Computed values

At the DFT-LDA level, PtAl2 (space group No. 139) shows a formation energy of -0.72 eV/atom. Experimentally, PtAl2 (Fm-3m) has a formation enthalpy of -252 kJ/mol, or -0.8706 eV/atom (quoted from the de Boer and Pretorius compilations).
At the LAK level, Na2SiMoO6 (space group R-3) (remark: doubtful) shows a hole mass (harmonic mean over directions) of 1.664 m_e.
At the DFT (PBEsol) level, RbAlO2 (space group No. 227) shows a density of 3.687 g/cm³, a mean distance to the nearest neighbour of 2.140 Å, a lattice constant a of 8.044 Å and a mean distance from the Rb site to its 20 nearest neighbours of 3.394 Å. In the lab, it shows a = 7.91 Å (diffraction).
According to EAM (force field), Ti3WCo8 (space group R3m) has a volume of 13.0 Å³/atom.
According to DFT (PBEsol), Sc4HfZrO10 (space group No. 38) has a longest distance from Sc to its first shell of neighbours of 2.284 Å.
According to DFT (r2SCAN), Cs3BiCl6 (space group No. 225) has a computed band gap of 4.41 eV.
At the MACE-MPA-0 (machine-learned potential) level, BaSnO2S (space group No. 123) (remark: without LO-TO splitting) shows a highest zone-center phonon of 365 cm-1.
According to PW91, a sheet of AgP2BiSe6 (-1.5% biaxial strain in its plane) (remark: doubtful) has an electron affinity of 4.24 eV.
At the AM05+U level, Hf2ZrGeO8 (space group P-4m2) (at 1.5 GPa) shows a volume of 10.7 Å³/atom.
According to PET-OMat-S (machine-learned potential), SnSi3C4 (space group P-43m) has a lowest optical phonon at the zone centre (negative if imaginary) of 224.4 cm⁻¹.
According to DFT-LDA, Ge8SSe7 (space group No. 6) has a volume of 21.1 Å³/atom.
According to PBE+D3, CaCd2P2 (space group No. 164) (under biaxial strain of -1% in the (0001) plane) has an electron effective mass of 0.11 m_e.